DFT results

compound  symmetry  case  theory  result  measured
Al₄Se₃S  Cm  -  PET-OMat-S+D3(BJ) (machine-learned potential)  VRH shear modulus G 17.80 GPa; modulus of elasticity (Hill average) 44.26 GPa; Hill-averaged Poisson ratio 0.243  -
FePtNi₆ intermetallic  Cmcm  -  PET-OMat-S (machine-learned potential)  VRH shear modulus G 87.87 GPa; modulus of elasticity (Hill average) 228.2 GPa; Hill-averaged Poisson ratio 0.299; polycrystalline P-wave velocity 5.322 km s⁻¹; transverse sound velocity v_t of the polycrystalline aggregate 2.852 km s⁻¹; Debye temperature (elastic) 419.0 K  -
lonsdaleite (C)  P63/mmc  -  rev-vdW-DF2  VRH shear modulus G 522.2 GPa; modulus of elasticity (Hill average) 1119 GPa; energy per atom referenced to the R3̄m structure 61.29 meV per atom; Hill-averaged Poisson ratio 0.071; Vickers hardness predicted by an empirical model 78.86 GPa  C (Fd-3m): Young's modulus 1140 GPa (single crystal, GHz ultrasonic interferometry); C (diamond, Fd-3m): shear modulus 534.3 GPa (Brillouin scattering), Poisson's ratio 0.07 (CVD), Vickers hardness 10000 kgf/mm², or 98.067 GPa (CVD diamond)
indium nitride InN  P6₃/mmc  -  GFN1-xTB (tight binding)  VRH shear modulus G 26.27 GPa; modulus of elasticity (Hill average) 72.74 GPa; ΔE relative to the WZ phase 363.2 meV per atom; Hill-averaged Poisson ratio 0.385  -
Sn₂SbI  P4/mmm  -  PET-MAD-S 1.6 (machine-learned potential)  VRH shear modulus G 9.97 GPa; modulus of elasticity (Hill average) 27.37 GPa; C11 51.13 GPa; C12 41.20 GPa; C13 11.75 GPa; C33 90.20 GPa  -
Sn₃SeTe₂  P3̄m1  constrained to the Pb₃SeTe₂ lattice  DFT (PBEsol)  VRH shear modulus G 26.34 GPa; modulus of elasticity (Hill average) 63.30 GPa; C11 68.70 GPa; C12 14.62 GPa; C13 23.60 GPa; C33 57.38 GPa  -
ZrPd₅ intermetallic  F4̄3m  -  EAM (force field)  VRH shear modulus G 46.81 GPa; modulus of elasticity (Hill average) 129.5 GPa; C11 231.3 GPa; C12 161.4 GPa; C44 56.91 GPa; Hill-averaged Poisson ratio 0.383  -
h-MgO  -  -  PBE+D3(BJ)  VRH shear modulus G 62.01 GPa; modulus of elasticity (Hill average) 160.7 GPa; ΔE relative to the B1 phase 81.69 meV per atom  MgO (periclase, Fm-3m): shear modulus 129.4 GPa (298 K, Voigt-Reuss-Hill average); MgO (phase not stated): Young's modulus 316 GPa (ceramic, 298 K, dense, single-phase)
TaW₄Mo₃ intermetallic  Cmmm  -  EAM (force field)  VRH shear modulus G 129.8 GPa; modulus of elasticity (Hill average) 337.1 GPa; Hill-averaged Poisson ratio 0.299; polycrystalline P-wave velocity 5.384 km s⁻¹; transverse sound velocity v_t of the polycrystalline aggregate 2.885 km s⁻¹; Debye temperature (elastic) 380.4 K  -
Ga₆N₅As  P3m1  -  MACE-MPA-0 (machine-learned potential)  VRH shear modulus G 56.71 GPa; modulus of elasticity (Hill average) 145.6 GPa; C11 202.5 GPa; C12 61.16 GPa; C13 65.55 GPa; C33 222.2 GPa  -
InAl₆Sb₅As₂  Imm2  -  PET-MAD-S 1.6 (machine-learned potential)  VRH shear modulus G 28.75 GPa; modulus of elasticity (Hill average) 73.20 GPa  -
ScN  Fm-3m  on the lattice of InN  DFT (LDA)  VRH shear modulus G 118.8 GPa; modulus of elasticity (Hill average) 273.0 GPa; C11 232.3 GPa; C12 78.62 GPa; C44 159.0 GPa; Hill-averaged Poisson ratio 0.150  -
FeCo₄Ni₃ intermetallic  P3m1  -  MEAM (force field)  VRH shear modulus G 87.39 GPa; modulus of elasticity (Hill average) 229.9 GPa; C11 326.5 GPa; C12 150.1 GPa; C13 137.6 GPa; C33 365.6 GPa  -
yttrium barium niobium oxide YBa₂NbO₆  P4/mmm  -  SevenNet-l3i5 (machine-learned potential)  VRH shear modulus G 71.67 GPa; modulus of elasticity (Hill average) 181.3 GPa; C11 263.8 GPa; C12 74.27 GPa; C13 59.25 GPa; C33 244.8 GPa  YBa2NbO6 (Fm-3m): Young's modulus 217 GPa (nanoindentation)
γ-GaSe  R3m  -  r²SCAN+D3(BJ)  VRH shear modulus G 19.69 GPa; modulus of elasticity (Hill average) 48.78 GPa; C11 104.5 GPa; C12 26.60 GPa; C13 9.57 GPa  -
fcc Cu  -  -  PET-OMat-S (machine-learned potential)  VRH shear modulus G 48.92 GPa; modulus of elasticity (Hill average) 131.9 GPa; C11 177.9 GPa; C12 128.9 GPa; C44 77.51 GPa  shear modulus 48 GPa (fcc), Young's modulus 120 GPa (hard drawn), C11 171 GPa (single crystal, 298 K), C12 123 GPa (fcc, single crystal, 298 K), C44 75.3 GPa (fcc)